antiperovskite Er3InC | HISS (remark: not the ground state) | computed band gap: 0.0 eV
cubic Cr-Ni compound CrNi3 (Pm-3m, cubic), constrained to the CrIr3 lattice | WC | computed band gap: 0.0 eV
cubic Sc-Y-Ir compound ScYIr4 (F-43m, cubic) | N12-SX | computed band gap: 0.0 eV
hexagonal LiO (P63/mmc) | PBE0 | computed band gap: 5.1 eV [experiment: optical gap = 3.0 eV (powder, 295 K, UV/Vis diffuse reflectance)]
hexagonal CoB (cobalt boride) (P63/mmc, hexagonal), constrained to the IrB lattice | optB88-vdW | computed band gap: 0.0 eV [experiment: unstrained CoB (Pnma): band gap = 0 eV (a metal, no gap)]
triclinic LiCaBO3 (P-1, triclinic) | HSE06 hybrid DFT | computed band gap: 6.5 eV
hexagonal Ti-Au-Ga compound TiAu2Ga (P63/mmc, hexagonal), constrained to the TiPt2Ga lattice | HSE06 hybrid DFT | computed band gap: 0.0 eV
tetragonal Al2TeSe4 (I4/m, tetragonal), -3% axial strain along [110] at fixed cross-section | DD-RSH-CAM | computed band gap: 2.3 eV